Calculated properties

crystal	symmetry	system	theory	remark	result	experiment
SrPbZn2O2S2	P3m1	-2.4% uniaxial strain along [11-20]	HSE	-	absorption edge at α = 10 μm⁻¹ 4.003 eV; reflectivity at 589 nm 17.12 %; index of refraction at 589 nm 2.412; absorption index k at 589 nm 0.000; index of refraction at 193 nm 2.385; absorption index k at 193 nm 1.499	-
Co4PtPd2Ni3	P4mm	-	EAM (force field)	without LO-TO splitting	highest-frequency Γ mode without LO–TO splitting 295 cm^-1	-
ZrPdSi	Pnma	-	r²SCAN	-	lattice parameter a 6.643 Å; unit-cell parameter b 3.896 Å; cell parameter along the c axis 7.617 Å; ρ 7.606 g/cm³; mean NN distance 2.577 Å; shortest Pd–X distance (X any atom) 2.484 Å	a = 6.59, b = 3.89, c = 7.57 Å (quoted from experiment, on the paper's own axes)
YSc2GaN4	P1	P1 order with 54% unlike pairs	GGA-PBEsol	doubtful: it relaxed to a cell whose proportions differ from the given one's by over 8%	calculated band gap Eg 0.50 eV	-
Co2PtTiSi2	P-4m2	-	PET-OMat-S (machine-learned potential)	without LO-TO splitting	highest-frequency Γ mode without LO–TO splitting 397 cm^-1	-
Co2PtNi	Amm2	-4.5% biaxial strain in the (100) plane	SevenNet-l3i5 (machine-learned potential)	-	energy difference ΔE with respect to the unstrained lattice 76.33 meV/atom; mean in-plane stress (negative in compression) -25.55 GPa	-
Fe2Pt2PdNi2	C2/m	uniaxial strain ∥ [001]: -0.5%	GGA-PBEsol	-	calculated band gap Eg 0.00 eV	-
YLu2Cu3	P4/mmm	-	GGA-PBEsol	-	E_form -0.25 eV per atom	-
FeGaAl	I4mm	at 4 GPa	HSE	-	calculated band gap Eg 0.96 eV	-
Co2AlSn	I4/mmm	-	r²SCAN	-	average DOS within approximately ±0.4 eV of the Fermi level 0.296 states/eV per atom; spin polarization near the Fermi level 21.94 %; largest local magnetic moment (spin contribution) 0.829 μ_B	-
MnFeCo4Ga2	R-3m	ordered, space group R-3m, 100% unlike pairs	r²SCAN	-	V/N 11.4 Å^3/atom	-
Li2BaSiO4	I-42m	+1% biaxial strain in the (100) plane	GGA-PBEsol	-	conduction-band effective mass 0.50 m_e	-
W2Ru5Co	Amm2	-	PET-OMat-S (machine-learned potential)	-	bulk modulus K 285 GPa	-
HgGeSe	P21/m	-	GGA-PBEsol	-	reflectivity at 589 nm 67.25 %; absorption index k at 589 nm 4.886; index of refraction at 193 nm 0.951; absorption index k at 193 nm 1.631	-
MnPd2Pt9	P4/mmm	constrained to the MnCo2Pt9 lattice	GGA-PBEsol	-	c13 265.2 GPa; c33 405.1 GPa; c44 123.7 GPa; largest local magnetic moment (spin contribution) 3.592 μ_B; Voigt-Reuss-Hill Poisson ratio ν_VRH 0.358; speed of sound (longitudinal, polycrystalline) 4.756 km/s	-
CaBeSbH	P3m1	-	HSEsol	-	conduction-band effective mass 0.43 m_e	-
Ag2CuF4	Cmce	-0.5% isotropic strain within the (001) plane	RS-DDH	-	net magnetization 0.14 μB per atom	-
ZnGaSnAs3	Imm2	-	HSE	-	conduction-band effective mass 0.04 m_e	-
Ca2ZnO3	Immm	-	r²SCAN+D3(BJ)	-	E_form -2.66 eV per atom	-
Fe2NiPd	P4/mmm	-	EAM (force field)	-	Voigt–Reuss–Hill shear modulus 46.80 GPa; Hill-averaged Young's modulus 127.0 GPa; c11 173.4 GPa; c12 133.6 GPa; c13 133.0 GPa; c33 180.5 GPa	-
BeCN2	I-42d	(001)-plane biaxial strain: +1.5%, cell clamped out of plane	mBEEF	-	conduction-band effective mass 0.92 m_e	-
Zr2TiGa3	P4/mmm	-	HSE12s	-	average DOS within approximately ±0.2 eV of the Fermi level 0.675 states/eV per atom	-
Pb5SnSe6	P-3m1	+2% biaxial strain in the (11-20) plane	HSE	-	calculated band gap Eg 0.48 eV	-
Pb3Cd3SeTe5	Cm	-	MACE-MPA-0 (machine-learned potential)	-	Voigt–Reuss–Hill shear modulus 8.84 GPa; Hill-averaged Young's modulus 22.41 GPa; Voigt-Reuss-Hill Poisson ratio ν_VRH 0.267; speed of sound (longitudinal, polycrystalline) 2.011 km/s; polycrystalline shear wave velocity 1.134 km/s; θD from elastic constants 116.3 K	-